Computed values

[DFT (PBEsol)] MgZn₅O₆ (Cm, no. 8): distance from zinc to the closest atom in its first coordination shell = 1.969 angstrom, longest Zn–neighbour distance in the first coordination sphere = 1.989 angstrom
[SevenNet-0 (machine-learned potential)] Pb₂TiRuO₆ (I4/m, no. 87), +0.8% uniaxial strain parallel to [001]: elastic strain energy = 0.383 meV atom⁻¹, uniaxial stress (tension positive) = 1.197 GPa
[PET-OMAD-S (machine-learned potential)] BaTaS3 (P63/mmc): ΔH_f = -1.55 eV/atom
[PBE+D3(BJ)] MnReS₄ (P1̄, no. 2), -2.25% uniaxial strain parallel to [001]: longest S–neighbour distance in the first coordination sphere = 2.462 angstrom, mean ε_trans = 0.532 %
[DFT (PBEsol)] ordered Rb₀.₅K₀.₅NbO₃ (P4/mmm, no. 123), +1.6% uniaxial strain parallel to [001]: elastic strain energy = 3.670 meV atom⁻¹, uniaxial stress (tension positive) = 5.628 GPa
[DFT (r2SCAN)] ZnSnPAs (Pmm2, no. 25): ΔH_f = -0.26 eV/atom
[SevenNet-0 (machine-learned potential)] CaPd₅ (P6/mmm, no. 191), (0001)-plane biaxial strain: +1.6%, cell clamped out of plane (remark: without LO-TO splitting): maximum zone-center phonon frequency (no LO-TO splitting) = 228 cm^-1
[DFT (r2SCAN)] ordered CrICl₀.₅Br₁.₅, free-standing 2D crystal, under an in-plane biaxial strain of +1%: mean nearest-neighbour distance = 2.520 angstrom, thickness between the outermost atoms = 3.102 angstrom, distance from chlorine to the closest atom in its first coordination shell = 2.382 angstrom, longest Cl–neighbour distance in the first coordination sphere = 2.382 angstrom
[DFT (r2SCAN)] Ge3SiO8 (C2/m): calculated band gap = 2.88 eV
[DFT (PBE)] SrFe₂HfO₆ (R32, no. 155) (remark: not the ground state): theoretical density = 7.092 g/cm³, mean nearest-neighbour distance = 2.004 angstrom, a-axis lattice constant = 5.433 angstrom, unit cell dimension c = 13.02 angstrom, average nearest-neighbor distance at the 3-coordinate Sr site = 2.403 angstrom
[HSE06@PBE] Ga₂AlN₃ (Cmc2₁, no. 36), (001) biaxial strain, ε = -1.6%: calculated band gap = 4.07 eV; vs experimental value: Ga2AlN3 (alloy, P63mc): band gap = 4.09 eV (film, photoluminescence peak)
[DFT-LDA] beta-tin (I4₁/amd, no. 141): mean density of states in a window of roughly ±0.2 eV centred on E_F = 0.453 states/eV per atom, average electron speed at the Fermi level = 13.10 10⁵ m/s